| Crystal | Space group | System | Theory | Remark | Result | experiment |
|---|---|---|---|---|---|---|
| CoFe | R-3m, No. 166 | (11-20) facet, 8.9-Å-thick slab | r²SCAN | doubtful: it includes the strain energy of another functional's geometry | surface energy γ 2.58 J m⁻² | - |
| Sn2Ge2SeS2Te | Pm | - | PBEsol | doubtful: it includes the strain energy of another functional's geometry | mixing enthalpy with respect to Pm Sn2Ge2Se3Te and Pm Sn2Ge2S3Te 2.751 meV per atom | - |
| 1T-PtTe2 | - | (10-10) facet, 3.5-Å-thick slab | LDA | doubtful: it includes the strain energy of another functional's geometry | surface energy γ 0.52 J m⁻² | - |
| MnFe2Si | Fm-3m | Cu substituting for Mn, 1 in 8 | PBEsol | doubtful: the average over energy may be far from the value at the Fermi level itself, and can even change the other way | N(E) within ~0.4 eV of E_F 0.849 states/eV per atom | - |
| CrSi2-type HfSn2 | - | (0001) facet, 12.6-Å-thick slab | PBEsol | - | work function 4.06 eV | - |
| CaNi4PbSi2 | P-6m2 | Pt substituting for Ni (7-fold site), 1 in 16 | PBEsol | - | unit-cell parameter a 3.910 angstrom; lattice parameter c 9.500 angstrom; mean dopant–neighbour distance over the 7 closest atoms 2.571 angstrom; change in average atomic volume 1.233 % | - |
| NaLiClBr | R3m | neutral Br vacancy, 28-atom cell, from the pure elements | MACE-MPA-0 (machine-learned potential) | - | formation enthalpy 3.01 eV | - |
| Ge5SSe2Te2 | Cm | (010) surface, 6.0 Å film | LDA | doubtful: the cell's symmetry or starting geometry may have kept it from a lower structure | calculated E_g 0.51 eV | - |
| ferroelectric LiTaO3 | R3c | (11-20) surface, 5.1 Å film | RPBE | - | calculated E_g^dir 3.825 eV | bulk LiTaO3 (R3c): smallest direct gap 4.9 eV (298 K) |
| rutile HfO2 | P4_2/mnm, No. 136 | - | PBE | - | calculated E_g 3.86 eV | HfO2 (phase not stated): band gap 5.68 eV (approximate value) |
| rock-salt MgS | - | (001) facet, 7.8-Å-thick slab | HSE06@PBE | - | calculated E_g 3.84 eV | - |
| HfTiSi4 | Amm2, No. 38 | - | PBE | - | calculated E_g 0.00 eV | - |
| AuAl | Pnma, No. 62 | (001) facet, 6.3-Å-thick slab | PBEsol | - | N(E) within ~0.2 eV of E_F 0.345 states/eV per atom | - |
| GaAl3N4 | P3m1, No. 156 | iron-for-gallium substitution (Fe_Ga), 1 out of 4 | PW91 | - | calculated widest band gap in the vicinity of the Fermi level 0.650 eV; calculated energy gap between occupied and unoccupied states 0.650 eV | GaAl3N4 (alloy, P63mc): band gap 5.2 eV (film, doped, 295 K, photoluminescence) |
| Fe3C2 | I4/mmm, No. 139 | (110) facet, 6.0-Å-thick slab | SevenNet-l3i5 (machine-learned potential) | - | surface energy γ 0.93 J m⁻² | - |
| In2SeS | R3m, No. 160 | sheet, 4 ML | PBE+D3(BJ) | - | average nearest-neighbor distance ⟨d_NN⟩ 2.598 angstrom; out-of-plane distance between the outermost atoms 29.82 angstrom; average layer-to-layer distance 8.183 angstrom | - |
| Zr2N | P4_2/mnm, No. 136 | (001) facet, 6.5-Å-thick slab | PBE | - | calculated E_g 0.00 eV | - |
| InGaAlAs3 | P3m1, No. 156 | (11-20) facet, 4.1-Å-thick slab | PBEsol | - | surface energy γ 0.54 J m⁻² | - |
| delta-Al3Ni2 | P-3m1, No. 164 | neutral aluminum vacancy defect (v_Al) (11-fold site), 30-atom supercell, Ni-rich conditions | SCAN | doubtful: it includes the strain energy of another functional's geometry | formation enthalpy 2.33 eV | - |
| AgO | P4_2/mmc, No. 131 | lithium-for-silver substitution (Li_Ag), 25% Li-doped | PW91 | doubtful: the average over energy may be far from the value at the Fermi level itself, and can even change the other way | N(E) within ~0.4 eV of E_F 0.336 states/eV per atom | - |
| PbZnTe2 | P63mc | sheet, 1 layer | PBE+D3(BJ) | - | formation energy from the elements -0.08 eV per atom | - |
| InGaSe2 | P-3m1, No. 164 | sheet, 3 ML | HSE06@PBE | doubtful | E_vac − E_VBM 5.88 eV | - |
| Ta4Nb2AsPC4 | Cm, No. 8 | - | PBEsol | - | average volume per atom 13.9 A^3/atom | - |
| Mg2CdZnS4 | Pm, No. 6 | phosphorus-for-sulfur substitution (P_S) (next to 3 Mg and 1 Zn), 1 out of 16 | PW91 | - | calculated widest band gap in the vicinity of the Fermi level 1.821 eV; calculated energy gap between occupied and unoccupied states 0.000 eV | - |
| PdNiSi2 | P2_1/m, No. 11 | - | SevenNet-l3i5 (machine-learned potential) | - | average volume per atom 13.7 A^3/atom | - |
| ε-FeSi-type NiSi | - | (001) facet, 4.5-Å-thick slab | vdW-DF2 | - | N(E) within ~0.2 eV of E_F 0.398 states/eV per atom | - |
| MgAl2N2 | R-3m, No. 166 | (11-20) facet, 9.1-Å-thick slab | PBE | - | average nearest-neighbor distance ⟨d_NN⟩ 1.939 angstrom; slab thickness d between the centres of the outermost atoms 7.511 angstrom; minimum distance between any two atoms 1.816 angstrom | - |
| CsCNS | Pnma, No. 62 | (100) facet, 11.9-Å-thick slab | PBEsol | - | average nearest-neighbor distance ⟨d_NN⟩ 1.780 angstrom; slab thickness d between the centres of the outermost atoms 11.54 angstrom; minimum distance between any two atoms 1.191 angstrom | - |
| TaSi2 | P3_212, No. 153 | neutral silicon vacancy defect (v_Si) (site 1 of 2), 27-atom supercell, Si-rich conditions | PBEsol | - | formation enthalpy 2.52 eV | - |
| Ga6Al2In4As3Sb9 | Cm | - | PBE0 | - | calculated E_g 1.22 eV | - |
| eta-AuSn4 | Ccce, No. 68 | (001) facet, 13.3-Å-thick slab | PBEsol | - | N(E) within ~0.2 eV of E_F 0.576 states/eV per atom | - |
| Mn2NiAu | P4/mmm, No. 123 | - | PBE | - | net spin moment 2.12 μB per atom | - |